ilmenite-type ZnGeO3 (space group R-3), +2% [1-100] uniaxial strain by PBE → calculated Eg 2.0 eV
YGaN2 (space group I41/amd) by LDA → ΔEf -1.2 eV per atom
orthorhombic calcium strontium hafnium oxide (CaSrHf2O6) (space group Amm2) by r2SCAN → ΔEf -3.6 eV per atom
monoclinic lanthanum yttrium scandium oxide (LaYSc2O6) (space group Cm), under biaxial strain of -1% in the (001) plane by LDA (remark: doubtful) → hole effective mass (harmonic mean over directions) 1.892 m_0
CdI2-type PdTe2, under biaxial strain of -2% in the (0001) plane by PBE → average volume per atom 25 A^3/atom; vs observed: unstrained PdTe2 (P-3m1): volume 23.90 Å³/atom (113 K, diffraction)
Ga4PAs3 (space group R3m), -4.5% uniaxial strain along [0001] by PBE → calculated minimum vertical band gap 0.334 eV; vs observed: Ga4PAs3 (alloy, F-43m): band gap 1.72 eV (film, photoluminescence)
trigonal hafnium vanadium titanium oxide (HfVTiO6) (space group P3m1), pressurized to 15 GPa by PBEsol → DOS within ~0.2 eV of EF 0.267 states/eV per atom, spin polarization around the Fermi energy 100 %, maximum local spin moment 0.897 μ_B
C40 WSi2 by CHGNet 0.3.0 (machine-learned potential) → elastic modulus C44 6.52 GPa, Poisson's ratio (Voigt–Reuss–Hill average) 0.432, vL (polycrystal) 4.008 km/s, polycrystalline shear wave velocity 1.390 km/s, Debye temperature from elastic constants 197.0 K; vs observed: WSi2 (I4/mmm): Poisson's ratio 0.14, Debye temperature 625 K (single crystal, from elastic constants, from pulse-echo elastic constants at room temperature)
hexagonal lanthanum ruthenium silicide (LaRu3Si2) (space group P6/mmm), -3% [0001] uniaxial strain by PBE → average volume per atom 17 A^3/atom; vs observed: unstrained LaRu3Si2 (P63/m): volume 16.55 Å³/atom (diffraction)
Zr3Co3Ge2Si (space group P-62m) by PBEsol → density 7.789 g/cm³, average nearest-neighbor distance 2.513 Å, cell parameter a 6.354 Å, c 3.803 Å, average distance from the Zr site to its 15 nearest neighbors 2.963 Å
SnGe3Si2N8 (space group Pm), +2.25% shear strain between [001] and [010] by r2SCAN+rVV10 (remark: doubtful) → hole effective mass (harmonic mean over directions) 1.823 m_0
tetragonal iron boride (Fe2B) (space group I4/mcm), spin-polarized, FM by LDA → spin polarization around the Fermi energy 7.72 %, maximum local spin moment 1.099 μ_B; vs observed: Fe2B (tetragonal CuAl2-type, I4/mcm): ordered moment 1.9 μB (for Fe)
trigonal tantalum nitride (Ta2N) (space group P-3m1), ε = -3.6% along [0001], all other strain components zero by SevenNet-l3i5 (machine-learned potential) → strain-induced change in total energy 22.78 meV atom⁻¹, uniaxial stress (tension positive) -15.48 GPa
GaSBr, free-standing 2D crystal by PBE0@PBE → ionization energy 7.3 eV
VHf2NbO8 (space group Cmm2) by PBEsol → DOS within ~0.4 eV of EF 0.323 states/eV per atom, spin polarization around the Fermi energy 96.47 %, maximum local spin moment 1.368 μ_B
2H-AgNiO2 (space group P63/mmc), on the lattice of AuNiO2 by r2SCAN → net spin moment 0.2 μB/atom
tetragonal HfAu2 intermetallic (space group I4/mmm) by PBE (remark: without LO-TO splitting) → maximum zone-center phonon frequency (no LO-TO splitting) 142 1/cm
cubic SrYZnTaO6 (space group F-43m), at the lattice parameters of SrLaZnTaO6 by PBE → electron effective mass m* 0.80 m_0
hexagonal SiGe3 (space group P-6m2), +2% [1-100] uniaxial strain by LDA → average volume per atom 21 A^3/atom
ScVGaAs (space group Pmn21), at 12 GPa by PET-MAD-S 1.6 (machine-learned potential) → average volume per atom 15 A^3/atom
orthorhombic lithium tantalum oxide (LiTaO3) (space group Amm2) by PBE → wavenumber of the lowest-lying optical phonon at the Brillouin zone centre (negative if imaginary) -151.6 1/cm, average electronic part of the relative permittivity 4.581, directionally averaged long-wavelength refractive index 2.140; vs observed: LiTaO3 (R3c): electronic permittivity 4.527 (single crystal, along c, 300 K, polarized infrared reflectivity), refractive index 2.18 (at 633 nm, zero field)
monoclinic Ag5In4Sn intermetallic (space group Cm), under biaxial strain of +2% in the (010) plane by r2SCAN → longest In–neighbour distance in the first coordination sphere 3.891 Å, strain component in the direction normal to (010) -1.686 %
rhombohedral lanthanum bismuth iron oxide (LaBiFe2O6) (space group R3) by RPBE → average volume per atom 13 A^3/atom
rhombohedral potassium scandium oxide (KScO2) (space group R-3m) by LDA → calculated minimum vertical band gap 3.944 eV